Computed values

crystal, space group, expt., method, result
K2P, "R-3m, rhombohedral", -, r2SCAN, volume 31 Å³ per atom
Al7Co2Mn2, "C2/m, monoclinic", -, r2SCAN, net moment 0.0 μB per atom
Cu3NaF7, "C2/c, monoclinic", volume = 12.06 Å³/atom (diffraction), r2SCAN+U, volume 12 Å³ per atom
Th2OsSn, P21/m, -, derived from the RPA on the volume (on r2SCAN's orbitals), mass of Th per volume by the RPA 7.16 g/cm³